DFT results

1. marcasite LiO2 (Pnnm): r2SCAN meta-GGA ΔEf -0.99 eV per atom
2. orthorhombic Ni2 Ru1 Se6 (Pca2_1, no. 29): r2SCAN meta-GGA largest local moment 1.22 μB, magnetization 0.00 T, abs(P(EF)) 0.0 %
3. BiGaO3 (Cm): r2SCAN meta-GGA crystallographic density Dx 8.33 g/cm³, energy above the convex hull of competing phases 28 meV atom⁻¹, atomization energy per atom 4.40 eV per atom
4. Sc2Pt (I4/mcm): r2SCAN meta-GGA average volume per atom 20.7 Å^3/atom [experimental value: Sc2Pt (Pnma): volume = 20.24 Å³/atom (diffraction)]
5. monoclinic Ba2 O8 Zr3 (C2/m, no. 12): r2SCAN meta-GGA ΔEf -3.54 eV per atom
6. cubic perovskite CsHgF3 (Pm-3m, no. 221): HSE06 hybrid DFT calculated direct band gap 4.96 eV
7. AuNbS2 (P63/mmc): r2SCAN meta-GGA elastic shear modulus 50 GPa, Young's modulus 130 GPa
8. orthorhombic F2 S1 Sn2 (Imm2, no. 44): r2SCAN meta-GGA electronic contribution to the dielectric constant from r2SCAN 6.79
9. orthorhombic Au1 K1 Se1 (Cmcm, no. 63): DFT (PBE) average volume per atom 32.5 Å^3/atom [experimental value: volume = 29.27 Å³/atom (diffraction)]
10. tetragonal Ba1 Fe2 Ge2 (I4/mmm, no. 139): r2SCAN meta-GGA largest local moment 2.77 μB, magnetization 0.00 T, abs(P(EF)) 0.0 %, energy of the lowest non-ferromagnetic order relative to the ferromagnetic state -97 meV per magnetic atom
11. tetragonal Hg1 In1 Pd2 (P4/mmm, no. 123): r2SCAN meta-GGA ΔEf -0.41 eV per atom
12. cubic Co8 Fe5 Si3 (Pm-3m, no. 221): r2SCAN meta-GGA largest local moment 3.19 μB, magnetization 1.81 T, abs(P(EF)) 22 %, energy of the lowest non-ferromagnetic order relative to the ferromagnetic state 107 meV per magnetic atom
13. trigonal Er2 Mg3 Sb4 (P-3m1, no. 164): HSE06 hybrid DFT (remark: 4f levels left out) calculated band gap 0.49 eV
14. monoclinic Cs1 F6 Ga1 Tl2 (Cm, no. 8): HSE06 hybrid DFT calculated band gap 5.69 eV
15. rhombohedral As1 F3 (R3m, no. 160): rev-vdW-DF2 crystallographic density Dx 3.15 g/cm³, energy above the convex hull of competing phases 15 meV atom⁻¹
16. K2BaO2 (P42/nmc): HSE06 hybrid DFT average volume per atom 24.0 Å^3/atom
17. rhombohedral Al3 Mg1 N5 Zr1 (R3m, no. 160): r2SCAN meta-GGA magnetization M 0.00 μ_B/atom
18. tetragonal Na1 Te1 (I4/mcm, no. 140): r2SCAN meta-GGA crystallographic density Dx 4.27 g/cm³, atomization energy per atom 2.50 eV per atom, Fermi-level density of states 0.26 per eV per atom
19. hexagonal Cl3 Rb1 Sc1 (P6_3/mmc, no. 194): r2SCAN+D3 magnetization M 0.04 μ_B/atom
20. triclinic C3H2S3 (P1, no. 1): rev-vdW-DF2 calculated band gap 1.57 eV
21. orthorhombic Al1 Au2 In1 Se4 (I222, no. 23): r2SCAN+rVV10 ΔEf -0.53 eV per atom
22. cubic Ac1 Ba1 Fe1 Mn1 O6 (F-43m, no. 216), double counting: following, kelvin: 600: PBEsol+DMFT at 600 K relative DMFT spectral weight of the magnetic ions at the poorer gap edge (taken as 0 for no gap or a gap set by a wide band) 10 %
23. cubic Co1 Fe2 Mn1 (Fm-3m, no. 225): DFT (PBE) magnetization M 1.98 μ_B/atom
24. orthorhombic Cr2 O8 Ta1 W1 (Imm2, no. 44): r2SCAN meta-GGA ΔEf -2.55 eV per atom
25. tetragonal Ba1 Cl1 In1 O2 (P4mm, no. 99): r2SCAN meta-GGA magnetization M 0.00 μ_B/atom
26. hexagonal ordered Hf0.5Zr0.5S (P-6m2, no. 187), NM calculation: r2SCAN meta-GGA average volume per atom 17.5 Å^3/atom
27. rhombohedral K3 Ta1 Te4 (R3c, no. 161): DFT (PBE) calculated band gap 1.31 eV
28. tetragonal Bi2 I1 O4 Tb1 (P4/mmm, no. 123): DFT (PBE) crystallographic density Dx 8.36 g/cm³, energy above the convex hull of competing phases -50 meV atom⁻¹
29. monoclinic Al4 Cu2 Te9 Zn2 (C2, no. 5): r2SCAN+rVV10 magnetization M 0.00 μ_B/atom
30. orthorhombic F6 Mn1 V1 (Imma, no. 74): r2SCAN+U ΔEf -2.98 eV per atom
31. Cs3IrO5 (I4/mcm): r2SCAN meta-GGA crystallographic density Dx 5.27 g/cm³, atomization energy per atom 3.70 eV per atom
32. rhombohedral K2 Te7 (R-3, no. 148): HSE06 hybrid DFT calculated band gap 0.98 eV